Crystal  Symmetry  Method  Volume per atom [A^3/atom]  experiment
TcBe4C3  #166  DFT (r2SCAN)  7.6  -
RaSeO4  #88  DFT-PBEsol  16.6  -
antiperovskite Na3HTe  -  r2SCAN+rVV10  20.7  -
ferroelectric RbH2PO4  Fdd2  r2SCAN+rVV10  12.9  volume = 13.04 Å³/atom (diffraction)
RbHfF5  #63  DFT (r2SCAN)  18.7  RbHfF5 (P21/c): volume = 14.90 Å³/atom (diffraction)
PtS-type PtO  -  DFT (r2SCAN)  12.9  volume = 12.34 Å³/atom (diffraction)
BaCo2Ga6Al3  #191  DFT (r2SCAN)  17.3  -
NiAs-type TiSe  P63/mmc  r2SCAN+rVV10  17.7  volume = 17.06 Å³/atom (diffraction)
Zn2PtO4  #91  hybrid DFT (HSE06)  11.1  -
Zn3SeS2  #31  hybrid DFT (HSE06)  21.0  -
Tl3NbMo2S6  #189  vdW-DF3-opt2  21.4  -
Pb2SbCl  #194  r2SCAN+rVV10  31.4  -
Ga3Ge3Mo2Te7  #149  r2SCAN+rVV10  27.9  -
CaCdO2  #141  DFT (r2SCAN)  13.3  -
NbO2(ClO2)  #4  r2SCAN+rVV10  14.4  -
Bi4I3Br  #36  r2SCAN+rVV10  38.9  -
rock-salt ScAs  Fm-3m  DFT (r2SCAN)  20.5  volume = 20.39 Å³/atom (diffraction)
Na5NpO6  C2/m  DFT (r2SCAN)  12.8  volume = 13.07 Å³/atom (298 K, diffraction)
Sn2OClF  #67  r2SCAN+rVV10  19.0  -
Tl4MoO5  #79  DFT (r2SCAN)  18.6  -
Hg4ZrCl5  #65  r2SCAN+rVV10  29.4  -
GeSe  Cmcm  r2SCAN+rVV10  22.7  GeSe (Pnma): volume = 22.57 Å³/atom (diffraction)
DyCl3  #63  r2SCAN+rVV10  23.4  volume = 23.97 Å³/atom (diffraction)
Th2Ru  #140  DFT-PBEsol  24.4  -
Sn4P3  #166  DFT (r2SCAN)  23.3  -
Be2ZrF8  I-4m2  DFT (r2SCAN)  11.2  -
LaNi2Sb2  #139  DFT (r2SCAN)  20.6  -
ThNI  P4/nmm  rev-vdW-DF2  25.9  -
W3NiB3  #63  r2SCAN+rVV10  10.2  -
alpha-Zn2V2O7  C2/c  DFT (r2SCAN)  13.2  Zn2V2O7 (C2/m): volume = 12.71 Å³/atom (diffraction)
K2Mg(CO3)2  R-3m  hybrid DFT (HSE06)  12.3  -
ZrZnGa2  #123  DFT (r2SCAN)  16.6  -